compound & symmetry & case & method & mean atomic volume [Å3/atom] & lab value \\
\hline
tetragonal Hf₃Ge₂ & P4/mbm & - & r2SCAN & 18.7 & - \\
tetragonal KMgAs & P4/nmm & - & PET-OMat-S (machine-learned potential) & 27.5 & - \\
Ru4SnSi3 & R3 & - & PBE & 14.4 & - \\
trigonal ZrSSe & P3m1 & - & LDA & 22.3 & - \\
willemite-II silicon nitride & - & -0.75% [111] uniaxial strain & PET-OMat-S+D3(BJ) (machine-learned potential) & 9.5 & unstrained Si3N4 (P63/m): volume 10.39 Å³/atom (200 K, diffraction) \\
Sc2InN3 & P-3m1 & - & r2SCAN & 11.8 & - \\
hexagonal Sc₄GeAlC₂ & P6̄m2 & - & PBE & 17.2 & - \\
orthorhombic lanthanum aluminate & Imma & pressure: 2 GPa & PBEsol & 10.7 & LaAlO3 (Pm-3m) at ambient pressure: volume 11.11 Å³/atom (diffraction) \\
rhombohedral CaZnSeTe & R3m & pressure: 6 GPa & PBE & 23.2 & - \\
cubic Ti₆Ni₇Ga₁₆ & Fm3̄m & pressure: 6 GPa & PBEsol & 13.3 & - \\
HfSc & Cmmm & - & PET-OMat-S (machine-learned potential) & 23.1 & - \\
HfTi2NiSi4 & Pm & -0.75% biaxial strain in the (100) plane & PBEsol & 14.6 & - \\
monoclinic FeCo₂NiB₂ & Cm & -1% (010) biaxial strain & PBEsol & 8.4 & - \\
orthorhombic IrPdNiSi₆ & Imm2 & - & optB88-vdW & 15.4 & - \\
tetragonal SrCu₂Sb₂ & P4̄m2 & - & MACE-MPA-0 (machine-learned potential) & 25.3 & - \\
rhombohedral In₃Al₄NAs₆ & R3m & - & PET-OMAD-S+D3(BJ) (machine-learned potential) & 22.5 & - \\
orthorhombic Cr₂Fe₂V₂Si₅ & Ibam & - & PBE & 12.0 & - \\
cubic potassium niobate & - & +1% (001) biaxial strain & LAK & 13.2 & unstrained KNbO3 (P4mm): volume 12.98 Å³/atom (diffraction) \\
rhombohedral GdGa₂AlO₆ & R3 & +1.5% [0001] uniaxial strain & MACE-MPA-0 (machine-learned potential) & 10.8 & - \\
monoclinic In₄GaAlN₆ & Cm & -3.6% [100] uniaxial strain & GFN1-xTB (tight binding) & 15.3 & - \\
orthorhombic Sn₂SSe & Pmc2₁ & - & LDA & 24.4 & - \\
Cu2InAlO4 & C2/m & - & PBEsol & 11.7 & - \\
cubic CsPbF3 & Pm-3m & -0.75% biaxial strain in the (001) plane & LDA & 21.0 & unstrained CsPbF3 (Pm-3m): volume 22.12 Å³/atom (diffraction) \\
1T-hafnium disulfide & P3̄m1 & - & optB88-vdW & 22.5 & - \\
nitratine (NaNO3) & R-3c & at 6 GPa & PBE & 11.2 & NaNO3 (R-3c) at ambient pressure: volume 12.50 Å³/atom (diffraction) \\
monoclinic Ga₄B₂N₃As₃ & Cm & - & PBEsol & 14.5 & - \\
tetragonal Zn₄SnSiO₈ & I4̄ & - & PBEsol & 12.4 & - \\
monoclinic MgHgZnO₃ & Cm & pressure: 8 GPa & PBEsol & 12.7 & - \\
zinc-blende niobium nitride & - & - & RPBE & 13.7 & NbN (Fm-3m): volume 10.52 Å³/atom (diffraction) \\
ZrTi3Si2Ge2 & Pm & at 8 GPa & r2SCAN & 15.3 & - \\
monoclinic ScInAl₂N₄ & P2/m & +1% (001) biaxial strain & PBE & 10.5 & - \\
H3Cu2O3Cl & R-3m & - & r2SCAN & 10.5 & volume 10.50 Å³/atom (diffraction) \\